compound; space group; method; volume [Å³/atom]; experimental value
Fe3 O4; Imma, orthorhombic; r2SCAN+U; 11; Fe3 O4 (Fd-3m): volume 10.56 Å³/atom (diffraction)
Al2 Li1 N4 V1; P2/m, monoclinic; DFT-r2SCAN; 8; -
Al12 Ba1 O19; P6_3mc, hexagonal; DFT-r2SCAN; 9; -
F1 Li1 Mg2 O2; P-3m1, trigonal; r2SCAN+U; 10; -
B7 Be1 Os3 V1; P6_3mc, hexagonal; DFT-r2SCAN; 9; -
Ge2Po3O10; P-1; DFT-HSE06; 13; -
Ac1 K1 S2; I4_1/amd, tetragonal; r2SCAN+rVV10; 30; -
WO3; P21/c; DFT-r2SCAN; 13; WO3 (P4/nmm): volume 13.83 Å³/atom (diffraction)
H1 Hg1 Nb1 S2; P-6m2, hexagonal; r2SCAN+rVV10; 18; -
C1 P3 Ti4; P-3m1, trigonal; DFT-r2SCAN; 14; -
C1 Os7 V2; P6_3/mmc, hexagonal; DFT-r2SCAN; 13; -
N1 Nb1; R-3m, rhombohedral; DFT-PBEsol; 10; N1 Nb1 (Fm-3m): volume 10.50 Å³/atom (diffraction)